When Ba2YCu3O7 in Pmmm is calculated with revPBE (remark: without LO-TO splitting), the highest optical phonon frequency at Γ is 538 cm^-1.

When parawollastonite-type CdSiO3 is calculated with PBE0, the calculated smallest direct gap is 5.21 eV. Measurements on it find a band gap of 5.1 eV (powder, 10 K, synchrotron UV-VUV luminescence excitation edge).

When β-HfB2O5 is calculated with revTPSS, the incompressibility is 231 GPa. In the lab, it shows a bulk modulus of 223 GPa (single crystal, synchrotron single-crystal X-ray diffraction in a diamond anvil cell).

We ran PET-OMATPES (a learned potential that was trained on r2SCAN), at its own relaxed structure and not DFT's on C15 ZrMo2 in Fd-3m and found that its cell volume per atom is 18.3 A^3/atom. When ZrMo2 (Fd-3m) is measured, the volume is 18.20 Å³/atom (diffraction).

We ran B3LYP on monoclinic V2ZnBa2O8 in P21/c and found that its calculated smallest direct gap is 5.42 eV.

When orthorhombic ZrCaO3 is calculated with PBE0, the unit-cell parameter a is 5.756 Å, the cell parameter along the b axis is 8.004 Å and the lattice parameter c is 5.576 Å. In experiments on it, a = 5.761, b = 8.021, c = 5.594 Å (on the paper's own axes).

When monoclinic MoOCl2 in C2/m is calculated with PBE0, the unit-cell parameter a is 14.901 Å, the cell parameter along the b axis is 3.754 Å, the lattice parameter c is 6.605 Å and the unit-cell angle β is 104.63 °. As measured, MoOCl2 (C2/m) has a = 12.721, b = 3.755, c = 6.524 Å (monoclinic NbOCl2-type layered, on the paper's own axes).

We ran HSE06+D3 on monoclinic TlAsSe2 in P21/c and found that its calculated band gap Eg is 1.30 eV.

When EuPO4 in P21/c is calculated with vdW-DF3-opt2, the cell volume per atom is 12.0 A^3/atom. Experimentally, it has a volume of 11.73 Å³/atom (diffraction).

We ran revPBE+D3 on NaBa2Cu3S5 in C2/m and found that its E_f is -1.06 eV/atom.

When cubic Bi4Pd3Ce3 in I-43d is calculated with PBE+D3, the total magnetic moment per atom is 0.00 μB per atom.

When C16 Zr2Ni in I4/mcm is calculated with r2SCAN0, the cell volume per atom is 18.6 A^3/atom. As measured, it has a volume of 18.47 Å³/atom (diffraction).